First-principles data

CN2NbZr2 in I4/mmm by HSE => calculated band gap 0.00 eV
Pb6SnS7 in Immm, neutral Sn-on-Pb antisite (site 3 of 3), 28-atom cell, from the pure elements by OFR2 (remark: doubtful: it includes the strain energy of another functional's geometry) => formation energy 0.52 eV
CuRhSb2Sr(100) in P4/nmm, 4.5 Å film by GGA-PBEsol => density of states within about 0.2 eV of the Fermi level 0.469 states/eV per atom
F6GaNb, (001)-oriented slab, about 13 Å thick (on the ordered crystal's own axes), with Cl for the outermost F by r²SCAN => ionization potential 7.51 eV
AlGa3O10Si2 in Cm by r²SCAN => electron effective mass 0.39 m_e
MoRh2 in Cmcm, neutral vacancy on the rhodium sublattice (V(Rh)) (next to 6 Mo and 6 Rh), 36-atom cell by r²SCAN => density of states within about 0.4 eV of the Fermi level 0.766 states/eV per atom
AlMgRh2(110) in P4/mmm, 6.4 Å film by HSE (remark: doubtful) => density of states within about 0.2 eV of the Fermi level 0.414 states/eV per atom
Cd2S5Zn3(010) in Cm, 5.8 Å film by r2SCAN+D3(BJ) => surface energy 0.67 J/m2
CdSe4Sn3(10-10) in R-3m, 6.0 Å film by vdW-DF3-opt1 (remark: doubtful: it includes the strain energy of another functional's geometry) => surface energy 0.48 J/m2
Ti2TaZn6 in P6/mmm by r2SCAN+SOC => density of states within about 0.4 eV of the Fermi level 0.620 states/eV per atom
TaW2Mo2 in R-3m by r2SCAN+SOC => volume 16.2 Å³/atom
I5Na4Rb in C2/m, neutral iodine on the sodium site (I(Na)) (site 1 of 2), 30-atom cell, from the pure elements by HSE (remark: doubtful: it includes the strain energy of another functional's geometry) => formation energy 3.24 eV
Ba5Cr5O14 in P-3m1 by PBEsol0 (remark: not the ground state) => calculated gap between filled and empty levels 2.530 eV, largest spin moment on one atom 2.502 μB [experiment: ordered moment = 2.1 μB (5-layer polytype, for Cr, 5 K, neutron powder diffraction)]
Al11HgNbTaTi2 in P4/mmm by HISS+SOC => density of states within about 0.4 eV of the Fermi level 0.306 states/eV per atom
Ga6La2Ni(111) in Fm-3m, 20.4 Å film by r²SCAN => surface energy 1.18 J/m2
AuBa8Cu3Ir4 in R3m by GGA-PBEsol => density of states within about 0.4 eV of the Fermi level 0.667 states/eV per atom, energy of mixing from Ba2IrCu and Ba2IrAu in the R3m structure 0.971 meV/atom
C6Ta2TiW3 in P4mm, germanium substitutional on carbon (Ge(C)) (next to 4 Ta and 2 W), 1 in 24 by r2SCAN+SOC => density of states within about 0.4 eV of the Fermi level 0.362 states/eV per atom
Ba6N2P(010) in C2/m, 4.1 Å film by TM (remark: doubtful: it includes the strain energy of another functional's geometry) => surface energy 0.32 J/m2
CoCr5Mn3 in Imm2 by GGA-PBEsol => volume 10.9 Å³/atom
Mg3Zn4O7 in Imm2, N substituting for O (site 4 of 4), 1 in 14 by r²SCAN => net spin moment of the cell 1 μB, largest spin moment on one atom 0.645 μB
Al7Co5Ni2 in P-1, neutral vacancy on the nickel sublattice (V(Ni)), 28-atom cell by PBEsol+DMFT => largest lasting moment of a d shell in the paramagnet 0.259 μB, largest instantaneous moment of a d shell 1.343 μB
AgCu3In in P-1 by r²SCAN => lattice constant a 4.859 Å, lattice constant b 4.985 Å, lattice constant c 6.747 Å
CaCu2O4 in Pmna by GGA-PBEsol (remark: doubtful) => mean electronic relative permittivity 7.716, long-wavelength refractive index (mean over directions) 2.778
As2W in C2/m by HSE => calculated band gap 0.00 eV